Calculated properties

Calculations on pyrochlore neodymium iridate (+1.5% biaxial strain parallel to (001)) with PBE (remark: doubtful: the average over energy may be far from the value at the Fermi level itself, and can even change the other way) yield a density of states N(E) averaged over approximately E<sub>F</sub> ± 0.4 eV of 0.922 states/eV per atom and a spin polarization around the Fermi energy of 53.73 %.
With PW91, we obtain for MnNbAs<sub>2</sub> (#164) (+2% biaxial strain parallel to (0001)) a net spin moment of 0.59 Bohr magnetons per atom.
Calculations on NaBaCeAsO₆ (F4̄3m, no. 216) with MACE-MPA-0 (machine-learned potential) yield a lowest ω<sub>opt</sub>(Γ) (< 0 if imaginary) of 13.02 1/cm.
With GFN1-xTB (tight binding), we obtain for Nb4Se3 (R-3m) a bulk modulus K of 50 GPa.
With PET-OMat-S (machine-learned potential), we obtain for PdAgCuIn (P3m1) an average volume per atom of 17.3 A^3/atom.
With LDA, we obtain for Ti<sub>2</sub>CN (#166) a density of states N(E) averaged over approximately E<sub>F</sub> ± 0.2 eV of 0.322 states/eV per atom and an average band velocity magnitude at E<sub>F</sub> of 6.148 10⁵ m/s.
Calculations on Ba2ZrSnO6 (Fm-3m) (+1.2% shear strain between [001] and [110]) with PBEsol (remark: doubtful) yield an electron band mass of 0.46 mₑ.
Calculations on GaInO<sub>3</sub> (#12) (pressure: 2 GPa) with PBEsol yield an average volume per atom of 11.4 A^3/atom. Experiment gives GaInO3 (P63/mmc) at ambient pressure a volume of 11.42 Å³/atom (diffraction).
Calculations on RbAu<sub>5</sub> (#191) ([1-100], [11-20] shear strain component = +1.8%) with vdW-DF-cx yield a density of states N(E) averaged over approximately E<sub>F</sub> ± 0.2 eV of 0.211 states/eV per atom.
With PBE+U, we obtain for BaCaV<sub>2</sub>O<sub>7</sub> (#71) an a of 3.857 Å, a length of lattice vector b of 7.509 Å and a cell length c of 19.49 Å.
Calculations on CoNi<sub>2</sub>TeO<sub>6</sub> (#146) ([11-20], [0001] shear strain component = +4.5%) with MACE-MPA-0 (machine-learned potential) yield a strain energy per atom of 3.832 meV atom⁻¹ and a stress in shear of 2.451 GPa.
Calculations on RhCo<sub>3</sub> (#65) (+1.6% biaxial strain parallel to (010)) with PBE yield a calculated bandgap energy of 0.00 eV.
Calculations on Cu2ZnPbS4 (Pmn21) with PET-OMat-S (machine-learned potential) yield a ΔH<sub>f</sub> of -0.37 eV/atom.
With r2SCAN, we obtain for ordered K<sub>0.5</sub>Na<sub>0.5</sub>HS (#6) (-0.5% biaxial strain parallel to (001)) a lowest ω<sub>opt</sub>(Γ) (< 0 if imaginary) of 58.92 1/cm, an ε<sub>∞</sub> (isotropic average) of 2.892 and a mean long-wavelength refractive index of 1.700.
Calculations on Hf4AlC3 (P63/mmc) with PET-OMAD-S (machine-learned potential) yield a ΔH<sub>f</sub> of -0.88 eV/atom.
With r2SCAN, we obtain for Ir<sub>3</sub>PdGeSi<sub>3</sub> (#6) a density of states N(E) averaged over approximately E<sub>F</sub> ± 0.2 eV of 0.207 states/eV per atom.
With r²SCAN+D3(BJ)-ATM, we obtain for WSSe (#187) a calculated direct gap E<sub>g</sub>,dir of 0.955 eV. When WSSe (alloy, P63/mmc) is measured, the optical gap is 1.77 eV (1 layer, micro-photoluminescence peak).
Calculations on Au<sub>4</sub>NI (#119) with PBEsol yield an average volume per atom of 19.1 A^3/atom.
With r2SCAN, we obtain for Ca<sub>2</sub>SnPBr<sub>3</sub> (#123) a density of states N(E) averaged over approximately E<sub>F</sub> ± 0.2 eV of 0.075 states/eV per atom.
With PBEsol, we obtain for θ-aluminum oxide (#12) (+2.4% uniaxial deformation along [001]) a maximum first-shell bond length around aluminum of 2.006 Å and a mean strain normal to the load axis of -0.845 %.
Calculations on TaNb4C5 (R-3m) (on the lattice of TaNb4N5) with PBE yield an avg. NN distance r<sub>NN</sub> of 2.207 Å and a mean bond length between the C site and its 6 nearest neighbours of 2.210 Å.
Calculations on NaCl-type cadmium sulphide with GW (G₀W₀@PBE) yield a calculated direct gap E<sub>g</sub>,dir of 2.911 eV. Experiment gives CdS (wurtzite, P63mc) a band gap of 2.45 eV (direct).
With PBEsol, we obtain for MoFeCuZn (#99) a ρ<sub>calc</sub> of 9.068 g/cc, an avg. NN distance r<sub>NN</sub> of 2.563 Å, an a of 2.595 Å, a cell length c of 7.636 Å and a mean bond length between the Zn site and its 14 nearest neighbours of 2.793 Å.
With optB88-vdW, we obtain for CsAu<sub>2</sub>I<sub>3</sub> (#63) a direction-averaged hole mass m<sub>h</sub> (harmonic mean) of 1.354 mₑ.